Simulation summary

[HSE06] VSbO4 (vanadium antimonate) (space group No. 15): calculated minimum direct band gap = 3.06 eV
[r²SCAN] CoNi3Pt2 (space group P-1): magnetic moment = 0.85 μB per atom
[r²SCAN] (102) Pt11Ge6 surface (space group No. 38): E_surf = 1.25 J m-2
[a learned potential, on slabs that it relaxed and DFT didn't] K2SiO3 (potassium metasilicate) (space group No. 63): ⟨γ⟩_Wulff (MLIP-relaxed slabs, not DFT-relaxed) = 0.55 J m-2, relative area of the predominant {hkl} family on the equilibrium crystal shape (ECS), from MLIP-optimized slabs without DFT reoptimization = 43 %, flatness of the Wulff polyhedron based on surface slabs relaxed only with a machine-learned force field = 1.85, elongation of the Wulff construction from slabs optimized with a machine learning interatomic potential but not with DFT = 1.4, sphericity Ψ of the Wulff construction from slabs optimized with a machine-learned interatomic potential and not with DFT = 0.83
[r²SCAN+rVV10] Be8Hf9Te8 (space group P-3m1): magnetic moment = 0.00 μB per atom
[r²SCAN+rVV10] Ti6Re2Os3Hg5 (space group No. 47): average surface energy γ_avg of the Wulff particle = 1.10 J m-2, area fraction of the dominant facet family in the Wulff shape = 66 %, flatness of the equilibrium crystal shape = 3.78, elongation of the Wulff shape = 1.01, particle sphericity from the Wulff construction = 0.69, E_f of a 5 nm nanoparticle = -0.207 eV atom⁻¹
[r²SCAN+U] VO2(B) (space group C2/m): volume per atom = 11.4 Å³ per atom [lab value: volume = 11.42 Å³/atom (diffraction)]
[r²SCAN] Eu2NiN (space group No. 63): bulk elastic modulus = 64 GPa
[r²SCAN] (010) AgCuZnSiS4 surface (space group No. 7): ionization potential = 5.63 eV
[PBEsol] TbCu2Tl (space group No. 225): E_form = -0.21 eV atom⁻¹
[r²SCAN] ZnAl2SiN4 (space group No. 31): bulk elastic modulus = 212 GPa
[r²SCAN] CuZnSi3N5 (space group No. 4): calculated minimum direct band gap = 2.58 eV
[the study of a defect (r²SCAN, against HSE06's band edges)] Li5Ag5Sc6In4O20 (space group No. 12), Cd_In center: energy of formation of the defect with the Fermi energy at the gap centre, in the growth limit that favours it = -0.02 eV
[r²SCAN] Cu2Se (space group P-1): density ρ = 6.78 g/cc, energy relative to competing phases = 36 meV/atom, atomization energy per atom = 3.56 eV atom⁻¹ [lab value: Cu2Se (cubic, Fm-3m): density = 6.749 g/cm³ (303 K); Cu2Se (phase not stated): cohesive energy = 3.34 eV per atom (heats of formation)]
[r²SCAN+rVV10] Cs2TcO3F3 (space group No. 186): magnetic moment = 0.00 μB per atom
[HSE06] LiLa2RuO6 (space group P21/c): site magnetic moment (max.) = 1.62 μB, μ_0M_s = 0.00 T, min(E_non-FM) − EFM = -9 meV per magnetic atom [lab value: ordered moment = 2.2 μB (for Ru, give or take 0.2, by neutron diffraction)]
[r²SCAN] La3GaC (space group Pnma): modulus of rigidity = 29 GPa, Young's modulus = 75 GPa
[r²SCAN] La3Ru4Ge4 (space group No. 139): modulus of rigidity = 44 GPa, Young's modulus = 114 GPa
[r²SCAN] HfZr2P (space group No. 86): bulk elastic modulus = 133 GPa
[r²SCAN] SnB4O7 (tin tetraborate) (space group No. 9): volume per atom = 12.7 Å³ per atom
[r²SCAN+rVV10] Ba7Bi3 (space group I4/mmm), (101) surface: E_surf = 0.43 J m-2
[HSE06] BaLu2S4 (space group No. 62): calculated minimum direct band gap = 2.59 eV, calculated band gap with SOC = 2.56 eV
[r²SCAN] Nb2Re (space group I4/mmm), (001) surface: work function = 4.01 eV
[r²SCAN] CrB-type ThRh: bulk elastic modulus = 119 GPa
[r²SCAN] Ca3Mo2O9 (space group Pnma): density ρ = 2.97 g/cc, energy relative to competing phases = 86 meV/atom, atomization energy per atom = 5.81 eV atom⁻¹
[r²SCAN] TiMoN2 (space group No. 194): E_form = -1.13 eV atom⁻¹
[r²SCAN] ZrAsSe (space group Immm): volume per atom = 20.6 Å³ per atom
[r²SCAN+rVV10] Zn6Ga5SbSe16 (space group No. 81): magnetic moment = 0.00 μB per atom
[r²SCAN] Ca2Pd5O12 (space group No. 2), He_i center (remark: in a cell of 19 atoms): binding energy (BE) of one additional He atom = -0.33 eV, effective volume of one added helium atom = 4.1 Å³
[r²SCAN] (110) Ta3WNi2N surface (space group No. 99), nonmagnetic calculation: work function = 4.49 eV
[r²SCAN] VFeSn (space group No. 216): density ρ = 7.06 g/cc, energy relative to competing phases = 181 meV/atom, atomization energy per atom = 4.13 eV atom⁻¹, DOS at EF = 0.53 per eV per atom
[r²SCAN] B20 cobalt monogermanide: modulus of rigidity = 84 GPa, Young's modulus = 213 GPa